Computed values

With r2SCAN, we obtain for Rh4LaAs12 in Im-3 a volume of 18.8 Å³ per atom. Calculations on PtNiF6 in R-3 with PBE yield a volume of 12.7 Å³ per atom. Measurements on PtNiF6 (R-3) find a volume of 12.00 Å³/atom (diffraction). Calculations on cesium perchlorate (CsClO4) in P-43m with HSE06 yield a volume of 22.5 Å³ per atom. Measurements on CsClO4 (F-43m) find a volume of 21.01 Å³/atom (diffraction). Calculations on germanium telluride (GeTe) in Pnma with r²SCAN+rVV10 yield a volume of 28.4 Å³ per atom. Experiment gives GeTe (Fm-3m) a volume of 27.27 Å³/atom (diffraction). Calculations on CrFe3O6 in R3 with r2SCAN yield a volume of 9.9 Å³ per atom. Calculations on aluminum oxyfluoride (AlOF) in P3m1 with r²SCAN+D4 yield a volume of 10.7 Å³ per atom. With HSE06, we obtain for LiBe(CO3)F in Cc a volume of 11.0 Å³ per atom. Calculations on CoK2Cl2F4 in C2/m with r²SCAN+U yield a volume of 18.5 Å³ per atom. With r²SCAN+rVV10, we obtain for BiNaCs2 in Fm-3m a volume of 47.8 Å³ per atom. With r²SCAN+U, we obtain for Mo2VNaO8 in P2 a volume of 11.4 Å³ per atom. Calculations on Nb4AlC3 in P63/mmc with r2SCAN yield a volume of 13.0 Å³ per atom. With r2SCAN, we obtain for SnNi4As3 in Imm2 a volume of 14.7 Å³ per atom. Calculations on Cu2BaO4 in Cmmm with r²SCAN+rVV10 yield a volume of 15.3 Å³ per atom. With r²SCAN+U, we obtain for Mn2SrO5 in Cmmm a volume of 10.5 Å³ per atom. With r²SCAN+U+rVV10, we obtain for CsVO3H2 in Cmcm a volume of 12.4 Å³ per atom. Calculations on Pb in Im-3m with r2SCAN yield a volume of 31.0 Å³ per atom. In the lab, Pb (Fm-3m) shows a volume of 30.32 Å³/atom (diffraction). Calculations on LuSr2F7 in I4mm with r2SCAN yield a volume of 13.8 Å³ per atom. Calculations on GaLuN2 in P3m1 with HSEsol yield a volume of 12.6 Å³ per atom. With r2SCAN, we obtain for Bi6Mn5Lu in P-31m a volume of 25.7 Å³ per atom. With r²SCAN+rVV10, we obtain for Ba3Ge4C2 in Ibam a volume of 26.9 Å³ per atom. Calculations on vacancy-ordered double perovskite rubidium hexaiodotellurate in P4/mnc with r2SCAN yield a volume of 44.9 Å³ per atom. With r2SCAN, we obtain for NaMnH3 in Pm-3m a volume of 9.9 Å³ per atom. Calculations on Ce2Ni3Si5 in Ibam with r2SCAN yield a volume of 15.6 Å³ per atom. Calculations on NaAuF2 in R-3m with HSE06 yield a volume of 16.0 Å³ per atom.